Simulation summary

According to DFT (PBEsol), Nb3Ag4 (I4/mmm) has an atomic volume of 17.1 Å³/atom. According to DFT (PBEsol), AlBiSe (Pnma) (on the lattice of AlBiTe) (remark: doubtful: it relaxed to a cell whose proportions differ from the given one's by over 8%) has a strong-absorption onset (α = 10 μm⁻¹) of 1.358 eV, a reflectivity at 589 nm of 39.88 %, an index of refraction at 589 nm of 4.154, an extinction coefficient at 589 nm of 1.036, an index of refraction at 193 nm of 1.234 and an extinction coefficient at 193 nm of 1.977. According to DFT (PBEsol), Ag2SiSeTe2 (Cmc21) (+0.8% biaxial strain in the (100) plane) (remark: doubtful: the gap is so narrow that the bands may be crossed or inverted) has a computed Eg^dir of 0.496 eV. According to DFT (r2SCAN), Hg2SnSTeSe (Cmcm) has a density of electronic states g(E) within roughly 0.4 eV on either side of the Fermi level of 0.321 states/eV per atom. According to vdW-DF2, C20H16Br2 (P-1) has a hole effective mass (harmonic mean over directions) of 4.792 m_e. According to MS2, Mg2Ta2Sc (I4/mmm) has a ΔEf of 0.24 eV per atom. At the hybrid DFT (HSE06) level, PbMoF6 (R-3m) shows a largest atomic spin magnetic moment of 1.748 μB. At the SOGGA level, Fe7InN2 (P4/mmm) shows a density of electronic states g(E) within roughly 0.2 eV on either side of the Fermi level of 0.950 states/eV per atom, a degree of spin polarisation around EF of -43.80 % and a largest atomic spin magnetic moment of 2.824 μB. According to hybrid DFT (HSE06), MgIrRuCoC (Pmmm) has a density of electronic states g(E) within roughly 0.2 eV on either side of the Fermi level of 0.301 states/eV per atom, a Voigt–Reuss–Hill shear modulus of 152.1 GPa, an E_VRH of 379.6 GPa, a VRH Poisson's ratio of 0.248, a speed of sound (longitudinal, polycrystalline) of 6.512 km s⁻¹ and a polycrystalline shear wave velocity of 3.772 km s⁻¹. According to DFT (r2SCAN), LiYbCd (P-6m2) (-3% uniaxial strain along [11-20]) has a density of electronic states g(E) within roughly 0.2 eV on either side of the Fermi level of 0.669 states/eV per atom, a total energy per atom referenced to zero strain of 2.822 meV/atom and a uniaxial stress (tension positive) of -1.006 GPa. At the DFT (r2SCAN) level, LiAg2BiSe4 (I-4) shows a density of electronic states g(E) within roughly 0.2 eV on either side of the Fermi level of 0.231 states/eV per atom. According to hybrid DFT (HSE06), Hg7O3Cl2 (Pbcm) (+2% biaxial strain in the (001) plane) has a computed Eg^dir of 1.901 eV, a total energy per atom referenced to zero strain of 4.131 meV/atom and a ⟨σ∥⟩ (tension positive) of 1.384 GPa. At the DFT (PBEsol) level, Ir2NiCuAl6 (Amm2) (at 5 GPa) shows an atomic volume of 13.2 Å³/atom. According to r2SCAN+SOC, Mo3Si5Ge (C2) has a ΔEf of -0.36 eV per atom. At the DFT (LDA) level, VMnFeIn (F-43m) shows a magnetization M of 0.21 μ_B/atom. According to DFT (r2SCAN), V3AlN2 (P63/mmc) has a ΔEf of -0.96 eV per atom. At the DFT (PBEsol) level, YReNi4 (F-43m) shows an atomic volume of 13.2 Å³/atom. According to DFT (PBEsol), TiGa12 (Im-3) has an atomic volume of 17.0 Å³/atom. According to hybrid DFT (HSE06), SrCu2O2 (I41/amd) has an electron effective mass of 0.36 m_e. According to DFT (r2SCAN), InGa2NAsP (Pm) (Pm order with 56% unlike pairs) has a crystal density of 5.335 g/cm3, a mean NN distance of 2.202 angstrom, a lattice parameter a of 6.591 angstrom, a b-axis lattice constant of 3.801 angstrom, a c lattice constant of 9.297 angstrom and a β angle of the conventional unit cell of 90.00 degrees. According to DFT (r2SCAN), Cs2SnPbSe6 (P1) (-1% biaxial strain in the (001) plane) has a computed band gap Eg of 0.66 eV. According to r2SCAN+D3(BJ)+SOC, platinum pernitride (Pa-3) (+1.6% biaxial strain in the (001) plane) has a computed Eg^dir of 1.609 eV. According to TPSSh, Ge4STe3 (R3m) (-0.5% biaxial strain in the (0001) plane) has a computed Eg^dir of 0.682 eV. At the BEEF-vdW level, Co3PtGe4 (C2/m) shows a density of electronic states g(E) within roughly 0.2 eV on either side of the Fermi level of 0.480 states/eV per atom. According to DFT (r2SCAN), Sc4In2GaN7 (I4mm) (+1.6% uniaxial strain along [001]) has a lattice parameter a of 3.194 angstrom, a c lattice constant of 32.07 angstrom, a crystal density of 5.860 g/cm3, a mean NN distance of 2.211 angstrom, a shortest Ga–neighbor distance in the first coordination shell of 2.133 angstrom and a maximum first-shell Ga–neighbour separation r_max of 2.259 angstrom. At the PET-OMat-S (machine-learned potential) level, Pd8CuAuIn6 (I4/mmm) (-1% uniaxial strain along [100]) shows an atomic volume of 17.3 Å³/atom. According to hybrid DFT (HSE06), Cs3H2F (I4/mmm) has a crystal density of 3.790 g/cm3, a mean NN distance of 3.084 angstrom, a lattice parameter a of 4.426 angstrom, a c lattice constant of 18.78 angstrom and a minimum distance from Cs to any other atom of 3.055 angstrom. According to DFT (LDA), Ca2AgGe2 (C2/m) has a density of electronic states g(E) within roughly 0.2 eV on either side of the Fermi level of 0.321 states/eV per atom. At the PET-OMat-S (machine-learned potential) level, Zr2CuGa3 (R-3m) shows a Voigt–Reuss–Hill shear modulus of 75.45 GPa, an E_VRH of 185.9 GPa, a c11 of 213.4 GPa, a c12 of 61.19 GPa, a c13 of 62.56 GPa and a c33 of 242.1 GPa. In the lab, unstrained MgTe (P63mc) shows a volume of 33.00 Å³/atom (diffraction). At the DFT (PBEsol) level, magnesium telluride (Fm-3m) (+0.5% uniaxial strain along [001]) shows an atomic volume of 25.8 Å³/atom. According to rVV10, ZnSbP (P3m1) has a computed band gap Eg of 0.00 eV. According to DFT (PBEsol), Sc3As2S (P-3m1) has a ΔEf of -1.62 eV per atom.